Formula, Symmetry, Case, Method, Remark, Resistivity at 300 K [μΩ cm], expt.
rock-salt zirconium mononitride, "Fm3̄m, no. 225", at 2.5 GPa, r²SCAN, -, 14.0, "ZrN (rock-salt, Fm-3m) at ambient pressure: resistivity = 13.6 μΩ cm (bulk, approximate)"
AlCu₂Pt, "P3̄m1, no. 164", -, PBEsol, -, 6.3, -
α-Ti, P63/mmc, -3.6% biaxial strain in the (0001) plane, PBEsol, -, 50.3, "unstrained Ti (α hcp, P63/mmc): resistivity = 42 μΩ cm"
ScLa₃N, "Pm3̄m, no. 221", -, r²SCAN, -, 44.9, -
CuAl, "Pmmn, no. 59", -, PBEsol, -, 6.2, CuAl (C2/m): resistivity = 11.4 μΩ cm
AlRuNi, "P3m1, no. 156", -, PBEsol, "doubtful: the k-mesh, or the interpolation on it, may be too coarse", 38.0, -
AlTi₂C MAX phase, "P6₃/mmc, no. 194", -0.75% biaxial strain in the (0001) plane, PBEsol, -, 11.1, "unstrained AlTi2C (P63/mmc): resistivity = 22.6 μΩ cm (298 K, electrical conductivity)"
beta-lithium aluminide, "Fd3̄m, no. 227", +1% uniaxial strain along [110], PBEsol, "doubtful: the k-mesh, or the interpolation on it, may be too coarse", 33.8, unstrained LiAl (Fd-3m): resistivity = 27 μΩ cm (295 K)
Al₅RhTa₂, "P4/mmm, no. 123", on the lattice of W2RhAl5, PBEsol, -, 42.6, -
hcp lutecium, -, -, r²SCAN, -, 50.6, "resistivity = 58.2 μΩ cm (polycrystal, 295 K, handbook value)"
WMoCSi, P3m1, -, PBEsol, -, 20.3, -
HfTiCO, "P4/mmm, no. 123", on the lattice of TiHfCN, r²SCAN, -, 24.9, -
fcc platinum, -, +4.5% uniaxial strain along [110], PBEsol, doubtful, 8.0, "unstrained Pt (fcc, Fm-3m): resistivity = 9.81 μΩ cm (273 K)"
antifluorite dirhodium phosphide, -, -, PBEsol, -, 3.9, -
NbP (niobium monophosphide), "P6̄m2, no. 187", -, PBEsol, -, 25.0, "NbP (non-centrosymmetric tetragonal, I41md): resistivity = 33 μΩ cm (single crystal, 300 K, electrical transport)"
Cr3Si-type Nb₃Sb, -, -, PBEsol, doubtful, 62.9, "resistivity = 72 μΩ cm (single crystal, 300 K, four-probe ac)"